According to PBE, SnO (stannous oxide) in Fm-3m, cubic has a mean atomic volume of 16.8 Å³ per atom. In experiments on SnO (P4/nmm), the volume is 17.48 Å³/atom (diffraction). According to PBEsol, Na4Au3 in Cmmm, orthorhombic has a mean atomic volume of 20.1 Å³ per atom. According to PET-OMat-S (machine-learned potential), CoCu7In4 in P-3m1, trigonal has a mean atomic volume of 14.9 Å³ per atom. According to PBEsol, TiGeSiO6 in P2, monoclinic (under uniaxial strain of -1% in the [010] direction) has a mean atomic volume of 16.7 Å³ per atom. According to r2SCAN, Sr2AlNbO6 in P4/mmm (+1.5% uniaxial strain along [100]) has a mean atomic volume of 12.1 Å³ per atom. At the PET-MAD-S 1.6 (machine-learned potential) level, CuRu2P2I2 in F-43m, cubic (under uniaxial strain of -0.5% in the [111] direction) shows a mean atomic volume of 21.9 Å³ per atom. At the PET-MAD-S 1.6 (machine-learned potential) level, MgZnO2 in R3m (+1% biaxial strain in the (10-10) plane) shows a mean atomic volume of 11.9 Å³ per atom. According to r2SCAN, Zr4MoC5 in R-3m, rhombohedral (under uniaxial strain of +1.6% in the [0001] direction) has a mean atomic volume of 12.6 Å³ per atom. At the PBE level, AgLi2CuS2 in P-6m2, hexagonal shows a mean atomic volume of 16.7 Å³ per atom. At the SevenNet-l3i5 (machine-learned potential) level, BaSrTi2O6 (BST 50/50) in P4/mmm, tetragonal (at p = 6 GPa) shows a mean atomic volume of 12.3 Å³ per atom. At the MS2 level, GaN (gallium(III) nitride) shows a mean atomic volume of 11.8 Å³ per atom. Experimentally, GaN (P63mc) has a volume of 11.52 Å³/atom (diffraction). According to MACE-MPA-0 (machine-learned potential), hexagonal trirubidium antimonide (under uniaxial strain of -3% in the [1-100] direction) has a mean atomic volume of 49.8 Å³ per atom.